Calculated properties

compound, symmetry, system, observed, functional, remark, result
BaIBr, Pnma, -, -, GGA-PBEsol, -, heat of formation -2.3 eV/atom
orthorhombic VMoP₂, Imm2, -, -, GGA-PBEsol, -, bulk modulus K 217 GPa
wurtzite GaN, P6₃mc, +3% (101̄0) biaxial strain, "unstrained GaN (P63mc): highest zone-centre phonon = 692 cm⁻¹ (300 K, inelastic x-ray scattering)", GGA-PBEsol, without LO-TO splitting, maximum zone-center phonon frequency (no LO-TO splitting) 632 cm-1
cubic MgInBi, F4̄3m, -, -, LDA, without LO-TO splitting, maximum zone-center phonon frequency (no LO-TO splitting) 201 cm-1
tetragonal MoNiGa, I4mm, -, -, GGA-PBEsol, -, atomic volume 13 Å³/atom
hexagonal BaO, P6₃/mmc, P = 6 GPa, BaO (Fm-3m) at ambient pressure: band gap = 3.95 eV, M08-HX, -, calculated bandgap energy 4.9 eV
tetragonal SrLa₂Hg₃, P4/mmm, "[100], [001] shear strain component = +1.5%", -, r²SCAN, -, mean nearest-neighbor separation 3.359 angstrom; shortest bond length from La to its first coordination sphere 3.333 angstrom; longest center-to-vertex distance in the La coordination polyhedron 3.389 angstrom
BeZn2SeTe2, Imm2, -, -, r²SCAN, -, atomic volume 24 Å³/atom
hexagonal ordered Ge₀.₅Si₀.₅C, P6̄m2, "ε_[11̄00] = +1.5%, uniaxial", -, GFN1-xTB (tight binding), doubtful: it relaxed to a cell whose proportions differ from the given one's by over 8%, calculated lowest direct bandgap 2.102 eV
YZrCu2Ga2, P-6m2, -, -, r2SCAN+D3(BJ)+SOC, -, atomic volume 18 Å³/atom
PtO, P42/mmc, -, PtO (phase not stated): band gap = 1.3 eV (anodic passive film on the metal), B1WC, -, calculated bandgap energy 0.7 eV
rhombohedral CaLa₂SnO₆, R3, -, -, LDA, -, electron effective mass 0.58 mₑ
trigonal LuScN₂, P3m1, -, -, PET-OMat-S (machine-learned potential), -, Hill shear modulus 140.7 GPa; isotropic Young's modulus in the Voigt–Reuss–Hill (VRH) scheme 336.5 GPa; elastic modulus C11 371.8 GPa; elastic modulus C12 95.75 GPa; elastic modulus C13 85.61 GPa; elastic modulus C33 380.9 GPa
orthorhombic GaAlIn₂NAs₃, Pmm2, -, -, GGA-PBEsol, -, atomic volume 22 Å³/atom
α-MgH₂, P4₂/mnm, P = 1.5 GPa, -, r²SCAN, -, (V − V0)/V0 -2.668 %
In3Ga2P2Sb3, C2, "+1.6% biaxial strain in the (010) plane, other dimensions held", -, HISS, -, calculated lowest direct bandgap 1.083 eV; ΔE vs. the undeformed cell 6.175 meV/atom; mean in-plane stress (negative in compression) 2.127 GPa